compound	symmetry	system	method	remark	result	measured
rhombohedral InGa₃P₃Sb	R3m, #160	+0.5% biaxial strain in the (0001) plane	r2SCANh	-	theoretical minimum direct band gap 0.466 eV	-
tetragonal ordered Sn₀.₅Ge₀.₅Se₂	I-4, #82	-	TASK	-	theoretical minimum direct band gap 2.494 eV	-
tetragonal Ca₂ScAgO₄	P4/mmm, #123	-	DFT-HSE06	-	theoretical minimum direct band gap 3.450 eV	-
tetragonal Ba₂Sr₂Ca₄Si₃Ge	I4mm, #107	-	DFT (LDA)	doubtful: the gap is so narrow that the bands may be crossed or inverted	theoretical minimum direct band gap 0.044 eV	-
NaLi2BrI2	I4/mmm	at 1 GPa	DD-r2SCANH	-	theoretical minimum direct band gap 6.626 eV	-
tetragonal LaTeI	P4/nmm, #129	-	DFT-PBEsol	-	theoretical minimum direct band gap 0.381 eV	-
trigonal SrPtSeO₆	P312, #149	on the lattice of SrPtWO6	DFT-HSE06	-	theoretical minimum direct band gap 3.480 eV	-
8H-SiC	P63mc	+3% uniaxial strain along [0001], other dimensions held	DFT-HSE06	-	theoretical minimum direct band gap 3.859 eV	unstrained SiC (3C, F-43m): smallest direct gap = 5.8 eV (X5v-X1c critical point transition, assigned with band calculation, reflectivity)
cubic perovskite RbZnF3	Pm-3m	-	mBJ	-	theoretical minimum direct band gap 8.835 eV	-
tetragonal SrZn₂As₂	I4/mmm, #139	-	DFT-HSE06	-	theoretical minimum direct band gap 1.188 eV	-
orthorhombic BaMgO₂	Pnma, #62	-	DFT-HSE06	-	theoretical minimum direct band gap 4.881 eV	-
beta-dimagnesium silicide	-	+3% biaxial strain in the (110) plane, other dimensions held	B3LYP	-	theoretical minimum direct band gap 2.460 eV; total energy per atom referenced to zero strain 15.88 meV/atom; average of the two in-plane principal stresses (tension taken as positive) 3.681 GPa	unstrained Mg2Si (Fm-3m): smallest direct gap = 2.17 eV (roughly, at 77 K, by reflectivity)
rhombohedral CaPdH₆	R-3m, #166	-	DD-r2SCANH	-	theoretical minimum direct band gap 4.056 eV	-
tetragonal K₂CaCdSb₂	P-4m2, #115	-	DFT-HSE06	-	theoretical minimum direct band gap 1.290 eV	-
HgHfBr6	R-3	on the lattice of HgHfCl6	DFT (LDA)	-	theoretical minimum direct band gap 1.601 eV	-
B7NP6	I-4m2	-1.2% uniaxial strain along [001]	mBJ	-	theoretical minimum direct band gap 1.323 eV	-
rhombohedral ordered Sc₀.₅Ga₀.₅N	R3m, #160	on the lattice of ScAlN2	PBEsol0	-	theoretical minimum direct band gap 4.207 eV	-
CaTaNbO6	Cm	-	DFT-HSE06	-	theoretical minimum direct band gap 5.420 eV	-
hexagonal BaMgPH	P6₃mc, #186	-	WC	-	theoretical minimum direct band gap 1.551 eV	-
orthorhombic ordered Mg₀.₇₅Zn₀.₂₅Se	Cmmm, #65	-	TPSSh	-	theoretical minimum direct band gap 1.489 eV	-
tetragonal BeAg₂SnSe₄	I-4, #82	-	evGW0@r2SCAN	-	theoretical minimum direct band gap 1.405 eV	-
tetragonal Ba₂Mg₂P₂O	I4/mmm, #139	-	DFT-r2SCAN	-	theoretical minimum direct band gap 0.787 eV	-
orthorhombic TiGeSi₂O₈	Immm, #71	-1.6% biaxial strain in the (001) plane	r2SCAN+D3(BJ)	-	theoretical minimum direct band gap 2.193 eV	-
triclinic In₄AlGaP₄Sb₂	P1, #1	-	DFT-HSE06	-	theoretical minimum direct band gap 0.880 eV	-